First-principles data

| Compound | Space group | System | experiment | Functional | Remark | Result |
|---|---|---|---|---|---|---|
| triclinic Mg₄HfN₄ | P1̄ | - | - | HSE06 | - | calculated smallest valence-to-conduction band separation at the same k-point 2.49 eV; calculated energy gap including spin-orbit interaction 2.34 eV |
| hexagonal NaAuTe | P6₃/mmc | - | - | HSEsol | - | ΔHf -0.58 eV per atom |
| cubic PbGa₂₆N₂₇ | Fm3̄m | - | - | r2SCANh | - | density ρ 7.73 g/cc; ΔE vs. competing phases 545 meV per atom |
| monoclinic Ba₆La₂Fe₄O₁₅ | Cc | zinc interstitial (Znᵢ) | - | r2SCAN+U | - | binding energy Eb of one inserted Zn atom -2.02 eV; insertion voltage for a single Zn atom -1.01 V; partial atomic volume of a single added Zn atom 15.0 Å^3; net spin moment change of the simulation cell after inserting one zinc atom 0.00 μ_B |
| orthorhombic Cu₃VSe₂S₂ | Cmm2 | - | - | r2SCAN | - | magnetization M 0.00 μB per atom |
| hexagonal Ru₄Ir₃(0001) | P6₃/m | - | - | r2SCAN | - | surface energy γ 2.75 J/m² |
| Li2Ba5W3O15 | P63mc | - | - | r2SCAN+rVV10 | - | bulk elastic modulus 106 GPa |
| C15 Laves phase BaPd2 | Fd-3m | (111) surface | - | r2SCAN | - | surface energy γ 0.83 J/m² |
| orthorhombic Ba₃SnO₄ | Pmn2₁ | potassium incorporated on the barium sublattice (K_Ba) | - | r2SCAN, against HSE06's band edges | - | donor depth below Ec 2.23 eV; acceptor transition level of the dopant relative to the valence-band maximum 0.69 eV |
| 1T-ZrTe₂ | - | - | formation enthalpy = -294.1 kJ/mol (powder, 298.15 K, fluorine combustion calorimetry) | r2SCAN | - | ΔHf -1.07 eV per atom |
| Mo3Al2C | P4132 | - | bulk modulus = 221.5 GPa (293 K, synchrotron powder XRD in a diamond anvil cell) | r2SCAN | - | bulk elastic modulus 232 GPa |
| cubic Gd₂Sn₂O₇ | Fd3̄m | - | ordered moment = 6 μB (pyrochlore, for Gd, 0.1 K, powder neutron diffraction) | r2SCAN | - | maximum atomic magnetic moment μ_max 6.86 μ_B; magnetisation μ0M 0.00 T; min(E_non-FM) − EFM -3 meV per magnetic atom |
| luzonite-type InGa₃N₄ | - | - | - | r2SCAN | - | bulk elastic modulus 179 GPa |
| orthorhombic YInN₂ | Pmma | - | - | HSE06 | - | calculated smallest valence-to-conduction band separation at the same k-point 1.46 eV |
| cubic LaIn₃(111) | Pm3̄m | - | - | RPBE | - | adsorption energy of intact H₂ (RPBE) -0.07 eV |
| hexagonal Hf₂InB | P6₃/mmc | no spin | - | r2SCAN | - | density ρ 10.56 g/cc; cohesive energy Ec 5.84 eV per atom; electronic DOS g(EF) 0.483 per eV per atom |
| monoclinic Cu₂Nb₈O₂₁ | C2/m | - | - | HSE06 | - | ΔHf -2.50 eV per atom |
| orthorhombic Mg₂Pt₂Ga | Immm | - | - | r2SCAN | - | formation energy of the most stable exchange antisite pair 0.88 eV |
| orthorhombic La₃Pt₄Zn₇ | Immm | - | - | r2SCAN | - | density ρ 10.22 g/cc; ΔE vs. competing phases 39 meV per atom; cohesive energy Ec 3.96 eV per atom; electronic DOS g(EF) 0.59 per eV per atom |
| monoclinic K₂ZrTe₃ | P2₁/c | - | - | HSE06 | - | calculated band gap 0.78 eV |
| orthorhombic MnPtZn₂(001) | Pmmn | - | - | r2SCAN | - | work function φ 4.54 eV |
| Pr3Si2S8Cl | C2/c | (20-1) surface | - | r2SCAN | 4f levels left out | ionization potential 6.67 eV |
| half-Heusler LiMgSb | - | - | - | the study of doping limits (r2SCAN, against HSE06's band edges) | - | n-type doping limit below the CBM 0.13 eV; p-type doping limit relative to the valence band maximum 0.12 eV |
| monoclinic La₃O₃Se | C2/m | - | - | r2SCAN | - | shear modulus of elasticity 27 GPa; Young's modulus of elasticity 72 GPa |
| hexagonal Tb₃Mn₂C₆ | P6₃/m | - | - | r2SCAN | - | density ρ 7.68 g/cc; ΔE vs. competing phases 13 meV per atom; electronic DOS g(EF) 0.19 per eV per atom |
| tetragonal LiSc₃Te₄(100) | I4/mmm | - | - | r2SCAN | - | meta-GGA (r2SCAN) adsorption energy for *H 0.10 eV |
| tetragonal Cu₂BeGeTe₄ | I4̄ | - | - | HSE06 | - | calculated smallest valence-to-conduction band separation at the same k-point 1.02 eV; calculated energy gap including spin-orbit interaction 0.46 eV |
| V3Mn4Al | Pmmm | (001) surface | - | r2SCAN | - | surface energy γ 1.98 J/m² |
| orthorhombic SrCoGa₄ | Pmma | compare: mixture | - | LDA | - | volume in the local-density approximation 17.24 Å³ per atom; energy of formation ΔEf (DFT-LDA) -0.439 eV per atom |
| monoclinic Sr(SCN)₂ | C2/c | - | - | r2SCAN | - | magnetization M 0.00 μB per atom |
| tetragonal CdZnS₂ | P4̄m2 | gallium incorporated on the cadmium sublattice (Ga_Cd) | - | a hydrogen-like model (on r2SCAN's band mass) | a hydrogen-like estimate | donor depth below Ec 0.03 eV; deepest defect level measured from the nearest band edge 0.03 eV |
| Ba2BiSbO6 | R-3 | (10-14) surface | - | r2SCAN+rVV10 | - | surface energy γ 0.90 J/m² |